Simulation summary

compound & symmetry & system & theory & remark & result & experiment \\
\hline
Ir$_4$Fe$_5$ & I4/mmm & - & r2SCAN & - & reflectivity at 58.4 nm (TDDFT) 19.0 %; reflectivity at 30.4 nm (TDDFT) 1.67 %; attenuation length at a wavelength of 58.4 nm from time-dependent DFT 5.7 nm; attenuation length at a wavelength of 30.4 nm from time-dependent DFT 14.1 nm & - \\
Mn$_3$Ta$_5$ & P4/mmm & - & r2SCAN & - & E$_{form}$ -0.09 eV/atom & - \\
VKTeO$_6$ & P$\bar{3}$1c & - & r2SCAN & - & density ρ 3.88 g/cm^3; energy relative to competing phases 53 meV atom⁻¹; cohesive energy 4.57 eV/atom & - \\
SnZn$_2$SiN$_4$ & Pmn2$_1$ & - & r2SCAN & - & density ρ 5.89 g/cm^3; energy relative to competing phases 21 meV atom⁻¹; cohesive energy 4.24 eV/atom & - \\
BaTe3O8 & C2/c & - & HSE06 & - & E$_{form}$ -1.37 eV/atom & - \\
GaBe$_2$CuSe$_4$ & I$\bar{4}$2m & (102) slab & r2SCAN & - & ionization potential 5.22 eV & - \\
WCe$_6$O$_{12}$ & R$\bar{3}$ & - & r2SCAN & - & E$_{form}$ -3.49 eV/atom & - \\
GaIr$_2$SrSi & P4/nmm & (112) slab & r2SCAN & - & work function Φ 3.72 eV & - \\
Os$_2$Ta$_2$Sr & I4/mmm & - & phonons alone in r²SCAN, at 300 K & - & r2SCAN electron mean free path at room temperature 5.0 nm & - \\
IrRuO$_4$ & Cmmm & - & r2SCAN & - & largest atomic magnetic moment 0.50 μ_B; saturation magnetisation μ_0M_s 0.00 T; absolute spin polarisation at the Fermi level 0.00 %; energy of the lowest non-ferromagnetic order relative to the ferromagnetic state -16 meV per magnetic atom & - \\
CaSiP2 & I-42d & - & r²SCAN with independent particles and HSE06's gap & - & polarization anisotropy of the absorption onset 0.03 eV; electronic contribution to the relative permittivity at the independent-particle level 8.57; photovoltaic efficiency limit for an absorber thickness of 500 nm 6.2 %; α at λ = 589 nm 0.00 per μm & - \\
GaCuO$_3$ & C2/m & - & Meep, on r²SCAN+U with the gap of HSE06 & - & extinction ratio of the wire-grid polarizer at 365 nm 17.1 dB; WGP transmittance T at λ = 365 nm 70 % & - \\
GaAuSr & Imm2 & - & the Boltzmann equation for a metal (on r²SCAN's electron-phonon coupling, with PBEsol's spin-orbit correction) & - & conduction-electron mean free path at room temperature calculated with r2SCAN plus any correction for spin-orbit interaction 5.0 nm; resistivity due to phonon scattering at room temperature, calculated with the r2SCAN functional and any correction for spin-orbit interaction 47.19 μΩ·cm; ρ(300 K) for 8 nm × 8 nm wire (r2SCAN, SOC-corrected where applicable) 35.3 μΩ·cm; Drude transport lifetime τ$_{tr}$ at room temperature 8.29 fs; resistivity anisotropy ρ$_{max}$/ρ$_{min}$ (r2SCAN, with any spin-orbit correction) 6.05; lowest principal value of ρ$_e$-ph at room temperature from r2SCAN with any correction for spin-orbit interaction 24.58 μΩ·cm & - \\
Ti$_2$MnS$_6$ & P$\bar{3}$m1 & (0001) slab & r2SCAN & - & ionization potential 6.08 eV & - \\
Al$_5$Ca & P6/mmm & - & r2SCAN & - & magnetic moment per atom 0.00 μB/atom & - \\
Zn$_2$SiS$_4$ & I$\bar{4}$ & - & B3LYP & without LO-TO splitting & top zone-centre optical mode 510 cm-1 & - \\
RuCa$_4$O$_6$ & R$\bar{3}$c & temperature: 300, mass of: Ca, mass: 137.3 & Boltzmann equation in r²SCAN, with Ca's mass set to 137.3 & - & average phonon linewidth-to-frequency ratio at room temperature from the r2SCAN Boltzmann transport equation with the mass of one element modified 2.60 %; relative coherence contribution to the lattice thermal conductivity at room temperature (BTE, r2SCAN, one element's mass changed) 10.00 %; four-phonon contribution to the total scattering rate of heat-carrying phonons at room temperature with one element's mass modified (BTE, r2SCAN) 5.0 %; Λ$_{50}$ at room temperature (phonon BTE, r2SCAN, mass of one element changed) 30.1 nm & - \\
Mo$_2$LiO$_4$ & Imma & - & r²SCAN+U & without LO-TO splitting & top zone-centre optical mode 587 cm-1 & - \\
Al$_4$Ca$_3$Si$_6$ & P$\bar{3}$m1 & (10$\bar{1}$5) slab & r2SCAN & - & γ$_{surf}$ 0.89 J m⁻² & - \\
Y$_2$CaTe$_4$ & C2/m & - & r2SCAN & - & magnetic moment per atom 0.00 μB/atom & - \\
Sc$_4$SiTe$_3$ & R$\bar{3}$m & (01$\bar{1}$5) slab & r2SCAN & - & work function Φ 3.78 eV & - \\
rock-salt scandium monosulfide & - & - & isotropic Eliashberg theory in r²SCAN & - & T$_c$ (isotropic Migdal–Eliashberg) 8.5 K & superconducting temperature 4.8 K (by specific heat, on a polycrystal) \\
Co$_2$BiO$_6$ & P$\bar{3}$1m & - & r2SCAN & - & lowest Drude plasma frequency in any crystal direction 1.65 eV; intraband plasma frequency maximised over crystal directions 2.78 eV; plasma frequency along the a axis 1.65 eV; ω$_p$,b 1.65 eV; c-axis plasma energy ħω_p 2.78 eV; RMS Fermi velocity v$_F$,rms 1.74 10⁵ m/s & - \\
AlCu$_2$BSe$_4$ & I$\bar{4}$ & - & strained cells' levels (r²SCAN, without spin-orbit coupling) & - & deformation potential constant for holes 1.2 eV & - \\